1. h-boron nitride, ε_biax = -1% in the (0001) plane: rev-vdW-DF2 mean atomic volume 8.8 Å³/atom; vs measured: unstrained BN (P63/mmc): volume = 9.04 Å³/atom (diffraction)
2. MgAl2O4 spinel (Fd-3m): r2SCAN+D3(BJ) mean atomic volume 9.3 Å³/atom; vs measured: volume = 9.45 Å³/atom (diffraction)
3. PtVSe2Te2 (P3m1): rev-vdW-DF2 mean atomic volume 23.3 Å³/atom
4. MnFe3 intermetallic (Cmmm): DFT (PBE) (remark: doubtful) mean atomic volume 10.4 Å³/atom
5. FeB-type hafnium monosilicide, ε_biax = +1.2% in the (100) plane: DFT (PBEsol) mean atomic volume 17.0 Å³/atom; vs measured: unstrained HfSi (Pnma): volume = 16.97 Å³/atom (diffraction)
6. PbSiC2 (P-4m2): DFT (LDA) mean atomic volume 13.1 Å³/atom
7. Pt2Al9 intermetallic (P21/c): PET-OMat-S (machine-learned potential) mean atomic volume 16.7 Å³/atom
8. h-ScN (P63/mmc): DFT (LDA) mean atomic volume 12.8 Å³/atom; vs measured: ScN (Fm-3m): volume = 10.94 Å³/atom (diffraction)
9. ordered TiCl1.5I1.5 (Amm2): PBE+D3(BJ) mean atomic volume 29.5 Å³/atom
10. rock-salt PbTe (Fm-3m): DFT (LDA) mean atomic volume 32.4 Å³/atom; vs measured: volume = 33.61 Å³/atom (298 K, diffraction)
11. cobalt nickel silicide (Co2Ni3Si10) (Immm), uniaxially strained by +1.5% along [100]: DFT (PBEsol) mean atomic volume 12.8 Å³/atom
12. calcium zinc oxide (CaZnO2) (I41/amd): DFT (r2SCAN) mean atomic volume 11.9 Å³/atom
13. rubidium bismuth oxide (RbBiO2) (R-3m): DFT (PBE) mean atomic volume 19.1 Å³/atom
14. lead vanadium nitride (PbVN2) (R-3m), at a pressure of 8 GPa: DFT (PBEsol) mean atomic volume 11.9 Å³/atom
15. ordered Zr0.25Ti0.75O2 (P-4m2), at a pressure of 16 GPa: SevenNet-0 (machine-learned potential) mean atomic volume 11.5 Å³/atom
16. YPb3 intermetallic (Pm-3m): PET-OMat-S (machine-learned potential) mean atomic volume 29.4 Å³/atom; vs measured: volume = 27.89 Å³/atom (diffraction)
17. In2SbAs (P-4m2): DFT (PBE) mean atomic volume 33.0 Å³/atom
18. rhombohedral BiFeO3 (R3c), -0.75% biaxial strain in the (0001) plane: MACE-MPA-0 (machine-learned potential) mean atomic volume 13.0 Å³/atom; vs measured: unstrained BiFeO3 (R3c): volume = 12.47 Å³/atom (295 K, diffraction)
19. lithium iron hafnium fluoride (LiFeHf2F11) (C2/m): PBE+U mean atomic volume 14.0 Å³/atom
20. ordered Hf0.5Ti0.5SiO4 (I-4m2): DFT (PBE) mean atomic volume 10.5 Å³/atom
21. CaCN2 (R-3m), -0.5% biaxial strain in the (0001) plane: DFT (PBEsol) mean atomic volume 14.2 Å³/atom; vs measured: unstrained CaCN2 (R-3m): volume = 14.54 Å³/atom (diffraction)
22. In2AlAs2Sb (Imm2), -3% uniaxial strain along [001]: PET-OMAD-S (machine-learned potential) mean atomic volume 28.2 Å³/atom
23. B2 CoFe (Pm-3m), at 1.5 GPa: DFT (LDA) mean atomic volume 10.5 Å³/atom; vs measured: CoFe (Pm-3m) at ambient pressure: volume = 11.66 Å³/atom (diffraction)
24. Hf2ZrTaO8 (Pmm2), +1% biaxial strain in the (001) plane: DFT (PBE) mean atomic volume 11.3 Å³/atom
25. ScZrGa2 intermetallic (Pmmm): MACE-MPA-0 (machine-learned potential) mean atomic volume 18.8 Å³/atom
26. ScAl2P3 (P-6m2): PET-OMAD-S (machine-learned potential) mean atomic volume 16.7 Å³/atom
27. W8CoPtSi2 (P422): DFT (PBEsol) mean atomic volume 14.6 Å³/atom
28. TaScSrBaO6 (F-43m): DFT (PBEsol) mean atomic volume 13.4 Å³/atom
29. ScSn3Si4 (Pm-3m), -1.5% biaxial strain in the (001) plane: PET-OMat-S (machine-learned potential) mean atomic volume 21.7 Å³/atom
30. WNbCo6 intermetallic (P-6m2): DFT (PBEsol) (remark: doubtful) mean atomic volume 11.3 Å³/atom
31. lithium mercury vanadium oxide (Li2HgV3O8) (P-1): PBE+U mean atomic volume 11.8 Å³/atom
32. AgSrSeH (P4/nmm): PBEsol+D3(BJ) mean atomic volume 17.9 Å³/atom